Calculated properties

* GeCr<sub>2</sub>SiTe<sub>6</sub> [R3, no. 146], atomically thin sheet, 4-layer stack: PBE+D3(BJ) electron affinity 4.58 eV
* TaMoS<sub>2</sub>Se<sub>2</sub> [P-6m2, no. 187], phosphorus substitutional on sulfur (P<sub>S</sub>), on 1 of 8 sublattice sites: rev-vdW-DF2 density of states within about 0.4 eV of the Fermi level 0.447 states/eV per atom
* sphalerite (zinc monosulfide), (110)-oriented surface, 3.9 Å thick film: DFT (r2SCAN) ionization energy 6.34 eV; vs expt.: ionisation energy = 7.5 eV ((110) face, photoemission)
* Ti3W2Si3 [P63/mcm]: DFT (r2SCAN) volume 15.1 Å³/atom